r2SCAN gives monoclinic Cl4Fr5H2Rb (Cm) (two solute atoms near each other) an interaction energy of the pair (negative for attraction) of -0.022 eV.
PET-OMAD-S (machine-learned potential) predicts that tetragonal MoNbV2 (110) (P4/mmm) (6.5 Å thin film) has a surface energy of 2.52 J/m².
MACE-MPA-0+D3(BJ) (machine-learned potential) gives InS (C2/m) a volume of 27.1 Å³ per atom. When InS (Pnnm) is measured, the volume is 23.29 Å³/atom (diffraction).
PET-OMAD-S (machine-learned potential) gives Ta_Hf in cubic Cu4HfIr (F-43m) (1 in every 4 substituted) a substitution energy of 0.76 eV.
EAM (force field) predicts that monoclinic Au4CuPd3 (C2/m) has a lowest optical phonon at the zone centre (negative if imaginary) of 60.34 cm⁻¹.
HSE12s predicts that hexagonal CoHf3Sb2Ti3 (P-62m) has a calculated band gap of 0.00 eV.
r2SCAN gives tetragonal AuPt (P4/mmm) (remark: doubtful) a bulk modulus of 207 GPa.
r2SCAN gives tetragonal CoNi4Pt5 (110) (P4/mmm) (7.6 Å thin film) (remark: doubtful) a surface energy of 2.25 J/m².
HSE03 predicts that tetragonal As2In5PSb2 (100) (I-4m2) (6.6 Å thin film) has a calculated band gap of 0.51 eV.
HSE06 gives trigonal CoCuH6K2 (11-20) (P-3m1) (5.6 Å thin film) a distance between the film's outermost nuclei of 4.348 Å and a shortest distance between two atoms of 1.565 Å.
LDA predicts that tetragonal Ag2Ca3 (P4/mbm) (remark: doubtful: it includes the strain energy of another functional's geometry) has an energy of formation of -0.30 eV per atom.
HSE06 gives a (10-10) thin film of GeNi2Zn2 (≈14-Å-thick layer with the outermost Ni substituted by Pd, indices in the ordered crystal's lattice basis) a work function of 4.34 eV.
r2SCAN+SOC predicts that rhombohedral NbNi5Sn5Zr4 (R3m) has a density of states within about 0.4 eV of the Fermi level of 0.302 states/eV per atom.
r2SCAN predicts that monoclinic NiPt3Ta (110) (C2/c) (8.5 Å thin film) has a work function of 4.87 eV.
HSE06 gives monoclinic I4In2Sr (C2/m) a shortest distance between two atoms of 3.244 Å.
r2SCAN+rVV10 gives v_Na^{0} in namansilite (MnNaO6Si2) (periodic cell with 40 atoms) a net spin moment of the cell of 15 μB and a largest spin moment on one atom of 3.443 μB.
PET-OMAD-S (machine-learned potential) gives tetragonal AuBr4Rb2 (P4/mmm) a shear modulus (Hill average) of 6.96 GPa, a Young's modulus (Hill average) of 17.30 GPa, an elastic constant C11 of 21.50 GPa, an elastic constant C12 of 6.81 GPa, an elastic constant C13 of 6.35 GPa and an elastic constant C33 of 19.43 GPa.
r2SCAN predicts that tetragonal Pt8Zr (110) (I4/mmm) (11.9 Å thin film) has a mean distance to the nearest neighbour of 2.752 Å, a distance between the film's outermost nuclei of 9.902 Å and a shortest distance between two atoms of 2.721 Å.
PET-MAD-S 1.6 (machine-learned potential) gives orthorhombic MoPd5 (Cmmm) an energy of formation of -0.08 eV per atom.
r2SCAN gives Cr3Si-type SiTa3 a density of 14.31 g/cm³, a mean distance to the nearest neighbour of 2.624 Å, a lattice constant a of 5.098 Å and a mean distance from Ta to its 14 nearest neighbours of 2.962 Å. When SiTa3 (PTi3 type, P42/n) is measured, the density is 14.11 g/cm³.
r2SCAN gives Cd_Sb (site 2 of 3) in orthorhombic Ba2PdRh3Sb4 (C222) (1 in every 12 substituted) a substitution energy of 0.96 eV.
PBEsol predicts that Ga substituting for In in Ag3In (I4/mmm) (20% Ga) (remark: doubtful: the k-mesh, or the interpolation on it, may be too coarse) has a density of states within about 0.4 eV of the Fermi level of 0.281 states/eV per atom.
PBEsol+DMFT predicts that Lu3NiAl3Ge2 (P-62m) has a calculated band gap of 0.00 eV.
HSE06 gives tetragonal SbScSr (I4/mmm) a density of states within about 0.4 eV of the Fermi level of 0.793 states/eV per atom.
r2SCAN predicts that Sc5Bi2Sb2Te (C2/m) has a density of 6.426 g/cm³, a mean distance to the nearest neighbour of 2.937 Å, a lattice constant a of 13.28 Å, a lattice constant b of 5.940 Å, a lattice constant c of 9.387 Å and a β of the conventional cell of 135.0 °.
PET-OMAD-S (machine-learned potential) gives monoclinic Al5As2P2Sb (Cm) a shear modulus (Hill average) of 35.66 GPa, a Young's modulus (Hill average) of 91.23 GPa, a Poisson's ratio (Hill average) of 0.279, a Vickers hardness (empirical estimate) of 5.385 GPa, a longitudinal speed of sound in a polycrystal of 5.854 km/s and a transverse speed of sound in a polycrystal of 3.241 km/s.
HISS predicts that Ta3MoSi2C6 (P3m1) has a density of states within about 0.4 eV of the Fermi level of 0.292 states/eV per atom.
PET-OMat-S (machine-learned potential) predicts that TiRh6Au2 (Immm) has a bulk modulus of 201 GPa.
HSE03+SOC predicts that monoclinic CuPt4Sn (C2/m) has a calculated band gap of 0.00 eV.
LDA predicts that Ga_Zn in cubic N12OP6Zn4 (I-43m) (1 in every 8 substituted) has a net spin moment of the cell of 0.998 μB and a largest spin moment on one atom of 0.307 μB.
HSE06 predicts that the (001) surface of tetragonal YC2 (I4/mmm) (9.2 Å film) has a work function of 4.11 eV.
HSE06 gives monoclinic Mg2Pd3Sn (C2/m) a density of states within about 0.4 eV of the Fermi level of 0.292 states/eV per atom.